Calculated properties

According to r2SCAN+D4, AsMgO₃ (space group R-3, No. 148) has a mean atomic volume of 10.4 Å³ per atom.

At the LDA level, lead niobate (space group C2/m, No. 12) shows a mean atomic volume of 14.3 Å³ per atom. In experiments on PbNb2O6 (R3m), the volume is 13.62 Å³/atom (diffraction).